Calculated properties

Ba3Ho2P4S16 (Pbcn) | r2SCAN+D3 (remark: 4f levels left out) | computed VBM–CBM gap: 2.71 eV
CsErZnTe3 (Cmcm), on the r2SCAN+rVV10 structure | LC-ωPBE (remark: 4f levels left out) | computed VBM–CBM gap: 6.35 eV [experiment: band gap = 2.12 eV (approximate value)]
vacancy-ordered double perovskite Cs<sub>2</sub>TeI<sub>6</sub>, r2SCAN+rVV10 optimized structure | G₀W₀@r2SCAN | computed VBM–CBM gap: 2.27 eV [experiment: optical gap = 1.59 eV (UV-vis reflectance)]
TaGa<sub>3</sub>Sr<sub>3</sub>Si<sub>2</sub>O<sub>14</sub> (No. 150) | HSE06+D3 | computed VBM–CBM gap: 5.94 eV
half-Heusler MnNiSb (F-43m) | r2SCANh | computed VBM–CBM gap: 0.00 eV [experiment: band gap = 0 eV (C1_b half-Heusler, metallic, no gap)]
Cs<sub>2</sub>Ba<sub>3</sub>P<sub>4</sub>O<sub>14</sub> (No. 19) | B3LYP | computed VBM–CBM gap: 6.63 eV
LaCsP<sub>4</sub>O<sub>12</sub> (No. 4) | revPBE | computed VBM–CBM gap: 4.72 eV
HgBa<sub>2</sub>S<sub>5</sub> (No. 62), r2SCAN+rVV10 optimized structure | HSE06 | computed VBM–CBM gap: 2.67 eV
trirutile-type Ta<sub>2</sub>NiO<sub>6</sub>, structure from r2SCAN with a Hubbard U correction | CAM-B3LYP | computed VBM–CBM gap: 7.57 eV
BaV<sub>2</sub>O<sub>6</sub>·H<sub>2</sub>O (No. 19) | vdW-DF3-opt2 | computed VBM–CBM gap: 3.06 eV
calcite CaCO<sub>3</sub> (No. 167) | revTPSS | computed VBM–CBM gap: 5.35 eV
LiOH (No. 129) | r2SCAN+D4 | computed VBM–CBM gap: 4.94 eV
Cs2AgVS4 (Fddd) | r2SCAN+D4 | computed VBM–CBM gap: 1.62 eV
beta-Ga<sub>2</sub>Se<sub>3</sub> (No. 9), single point on the r2SCAN geometry | DD-RSH-CAM with spin-orbit coupling | computed VBM–CBM gap: 2.46 eV [experiment: band gap = 1.98 eV (β, 300 K, indirect, optical absorption)]
half-Heusler NiTiSb | HSE06, corrected for spin-orbit coupling | computed VBM–CBM gap: 0.00 eV
triclinic WCuO<sub>4</sub>, single point on the r2SCAN geometry | HLE17 | computed VBM–CBM gap: 1.12 eV [experiment: band gap = 2.3 eV]